TASK run on tetragonal NaMnAs (space group P4/nmm), +1.2% biaxial strain parallel to (110) finished: maximum site-projected spin moment = 4.032 Bohr magnetons; vs measured: unstrained NaMnAs (P4/nmm): ordered moment 4.01 μB (powder, for Mn, 14 K, neutron diffraction)
GGA-PBEsol run on rutile-type FeF2, (001) biaxial strain, ε_∥ = +2%, ε_⊥ = 0 finished: maximum site-projected spin moment = 3.449 Bohr magnetons; vs measured: unstrained FeF2 (rutile, P42/mnm): ordered moment 4.05 μB (powder, for Fe, neutron diffraction)
PBE+U run on tetragonal Gd2Au2Pb (space group P4/mbm) finished: maximum site-projected spin moment = 6.940 Bohr magnetons
DFT-LDA run on rhombohedral K3NaMnCl6 (space group R-3c), magnetic ordering: ferromagnetic finished: maximum site-projected spin moment = 4.233 Bohr magnetons
r²SCAN run on cubic CoTiF6 (space group Fm-3m), (001) biaxial strain, ε_∥ = -4.5%, ε_⊥ = 0 (remark: not the ground state) finished: maximum site-projected spin moment = 2.551 Bohr magnetons, avg. in-plane stress (+ = tension) = -16.69 GPa
DFT-LDA run on trigonal WVMo2Te8 (space group P3m1) finished: maximum site-projected spin moment = 0.718 Bohr magnetons
GGA-PBE run on monoclinic AgCrTiS4 (space group P2/m), lattice parameters set to AgCrHfS4 values finished: maximum site-projected spin moment = 3.116 Bohr magnetons
r2SCAN+rVV10 run on trigonal EuAl2Si2 (space group P-3m1), lattice parameters set to CaAl2Si2 values finished: maximum site-projected spin moment = 6.455 Bohr magnetons